HfZr2SiO8 (Amm2); DFT (PBEsol); volume: 10.6 Å³ per atom
β-quartz SiO2; MACE-MPA-0 (machine-learned potential); volume: 14.0 Å³ per atom [experimental value: volume 13.23 Å³/atom (diffraction)]